DFT results

Measurements on (NH4)2Mn3(P2O7)2·2H2O (P21/c) find a volume of 9.97 Å³/atom (293 K, diffraction). According to r²SCAN+U+rVV10, (NH4)2Mn3(P2O7)2·2H2O in P2_1/c has a V/N of 9.7 Å3/atom.
At the r²SCAN+rVV10 level, CsAlSbH in R3m shows a V/N of 28.9 Å3/atom.
According to r2SCAN, ScZr4Zn5 in P4/mmm has a V/N of 18.4 Å3/atom.
According to r2SCAN, YZr8 in I4/mmm has a V/N of 24.1 Å3/atom.
At the r2SCAN level, LaB2O4Br in P-1 shows a V/N of 14.2 Å3/atom.
At the r2SCAN level, Hf8AgZn3 in P4/mmm shows a V/N of 19.8 Å3/atom.
According to r2SCAN, Pt7Al2Sn in I4/mmm has a V/N of 16.2 Å3/atom.
According to r²SCAN+rVV10, CuScSnTe3 in Cmcm has a V/N of 26.2 Å3/atom.
According to r²SCAN+U, MgMn2F6 in R-3 has a V/N of 15.0 Å3/atom.
According to r2SCAN, Nb2O(PO4)2 in Cmce has a V/N of 12.6 Å3/atom.
At the r2SCAN level, La3ScIn12 in P4/mmm shows a V/N of 26.0 Å3/atom.
According to r2SCAN, Ni4PtAl5 in P4/mmm has a V/N of 12.3 Å3/atom.
At the r2SCAN level, Ba6Ir5O16 in Cmce shows a V/N of 14.9 Å3/atom.
At the r²SCAN+U level, BaCuCm2O5 in P4/mbm shows a V/N of 14.3 Å3/atom.
According to r2SCAN, MgNi4As2 in P4_2/mnm has a V/N of 13.3 Å3/atom.
At the r2SCAN level, YZn2Sn in P4/mmm shows a V/N of 20.5 Å3/atom.